DFT results

Formula & Space group & System & Theory & Remark & Calculated max. energy gap near E$_{F}$ [eV] & Calculated HOMO-LUMO gap [eV] & observed \\
\hline
Ge$_{2}$Sb$_{2}$SeTe$_{4}$ & Cm, no. 8 & $\mathrm{Cd_{Sb}}$ (next to 2 Se and 4 Te), substituted fraction x = 1/8 & HSE06 hybrid DFT & doubtful & 0.276 & 0.000 & Ge2Sb2SeTe4 (alloy, R-3m): band gap 0.59 eV (film, FTIR reflectance and ellipsometry) \\